Calculated properties

* Ag2 C1 O3 [C2/m], at a pressure of 5 GPa: HSE06@PBE theoretical min. direct gap 1.938 eV
* WMoSe4 [Pmmn], -3% uniaxial strain along [001]: PBE0 theoretical min. direct gap 2.263 eV [measured: unstrained WMoSe4 (alloy, P63/mmc): smallest direct gap 1.56 eV (optical absorption at room temperature)]
* LiAlSn2P4 (lithium aluminum tin phosphide) [I-4]: HSE06@PBE theoretical min. direct gap 1.827 eV
* Al1 B3 N2 P2 [Pmm2]: WC theoretical min. direct gap 1.265 eV
* As1 B2 N1 [P-4m2], under biaxial strain of +1% in the (110) plane: HSE06 theoretical min. direct gap 0.891 eV
* MoSnSi (molybdenum tin silicide) [P3_212], under biaxial strain of -1% in the (0001) plane: PBEsol theoretical min. direct gap 0.442 eV
* ordered MgSn0.5Si0.5N2 [C2], at a pressure of 8 GPa: HSE06@PBE theoretical min. direct gap 3.835 eV
* NaMnAs [P4/nmm], +2.4% biaxial strain in the (110) plane: PBEsol theoretical min. direct gap 0.346 eV
* ScInSe3 (scandium indium selenide) [Cm]: r²SCAN+rVV10 theoretical min. direct gap 0.912 eV
* TiSn2Se6 (titanium tin selenide), atomically thin sheet, uniaxially strained by +1.5% along a shortest lattice vector: HSE06 theoretical min. direct gap 1.323 eV
* CdIn2Se4 (cadmium indium selenide) [I-42m], at a pressure of 4.5 GPa: B3LYP theoretical min. direct gap 1.840 eV [measured: CdIn2Se4 (pseudocubic, P-42m) at ambient pressure: smallest direct gap 1.72 eV (300 K, optical)]
* zinc-blende InP [F-43m]: GW (G₀W₀@PBE) theoretical min. direct gap 0.889 eV [measured: band gap 1.34 eV (zincblende, 300 K, direct)]
* ordered Ge1.5Si1.5N4 [P31c], +3% biaxial strain parallel to (0001), zero out-of-plane strain: GLLB-SC theoretical min. direct gap 4.607 eV
* ordered SnGe1.5Si0.5N4 [C2], under biaxial strain of +2.4% in the (001) plane: PBE0@PBE theoretical min. direct gap 2.824 eV
* Al1 As1 In2 P2 [P3m1], under biaxial strain of -1.5% in the (0001) plane: HSE06@PBE theoretical min. direct gap 1.578 eV
* ordered Cd0.25Zn0.75S0.75Se0.25 [R3m], under biaxial strain of +3% in the (0001) plane: PBEsol theoretical min. direct gap 1.126 eV